Simulation summary

Pt2NCl in P4_2 by DFT-PBEsol -> calculated Eg 0.00 eV
CrF2 in P2_1/c, +2.4% isotropic strain within the (100) plane by PBE+D3(BJ) -> maximum site-projected spin moment 3.079 μB, strain energy Es 4.264 meV atom⁻¹, average of the two in-plane principal stresses (tension taken as positive) 2.305 GPa [experiment: unstrained CrF2 (distorted rutile, P21/c): ordered moment = 3.96 μB (for Cr)]
AlN in Fm-3m, -4.5% isotropic strain within the (110) plane by DFT-PBE -> V/N 7.8 Å³ per atom [experiment: unstrained AlN (P63mc): volume = 10.43 Å³/atom (diffraction)]
orthorhombic PrNiO3 by PBE+U -> cell parameter a 5.483 Å, unit-cell edge length b 7.760 Å, unit cell dimension c 5.479 Å [experiment: a = 5.375, b = 7.619, c = 5.415 Å (diffraction, on the paper's own axes)]